{"formula": "Ca₂GaIO₆", "sg": "R3", "xc": "BLYP", "calculated lowest direct band-gap energy E_dir [eV]": 3.496}
{"formula": "CV₂", "sg": "P3̄m1", "xc": "vdW-DF-cx", "mean atomic volume [Å³ per atom]": 10.7, "experimental value": "CV2 (Pbcn): volume 10.99 Å³/atom (diffraction)"}
{"formula": "BaPtTe", "sg": "I41md", "xc": "r2SCAN meta-GGA", "remark": "doubtful: the gap is so narrow that the bands may be crossed or inverted", "calculated energy band gap [eV]": 0.04}
{"formula": "ScOBr", "sg": "C2/m", "xc": "r2SCAN+D3(BJ)", "average nearest-neighbor distance around Br (CN = 2) [angstrom]": 2.868}
{"formula": "AgCo₄Nb", "sg": "F4̄3m", "xc": "DFT-LDA", "remark": "doubtful", "magnetic moment [Bohr magnetons per atom]": 0.41}
{"formula": "CuSiSO2", "sg": "Pmc21", "xc": "HSE06+D3(BJ)", "maximum site-projected spin moment [Bohr magnetons]": 0.559}
{"formula": "Ge₃PbTe₈", "sg": "P422", "xc": "PET-MAD-S 1.6 (machine-learned potential)", "remark": "doubtful: the cell and its end members may not have kept one structure", "mixing enthalpy with respect to I4/mcm PbTe₂ and I4/mcm GeTe₂ [meV per atom]": 10.38}
{"formula": "GeSSeSn", "sg": "Pmmn", "case": "at a pressure of 1.5 GPa", "xc": "DFT (PBEsol)", "remark": "without LO-TO splitting", "highest-frequency Γ mode without LO–TO splitting [cm^-1]": 186}
{"formula": "CSTi₂", "sg": "R3m", "xc": "OFR2", "enthalpy of formation [eV/atom]": -1.39}
{"formula": "PtRu", "sg": "R3̄m", "xc": "HSE06 hybrid DFT", "lowest optical-branch frequency at the BZ center (negative for an imaginary mode) [cm^-1]": 60.21}
{"formula": "NaLiCdO2", "sg": "C2/m", "case": "+1.5% biaxial strain in the (001) plane", "xc": "r2SCAN meta-GGA", "lowest optical-branch frequency at the BZ center (negative for an imaginary mode) [cm^-1]": 49.97}
{"formula": "CoGeY₂", "sg": "Amm2", "xc": "HSE06 hybrid DFT", "lowest optical-branch frequency at the BZ center (negative for an imaginary mode) [cm^-1]": 111.2}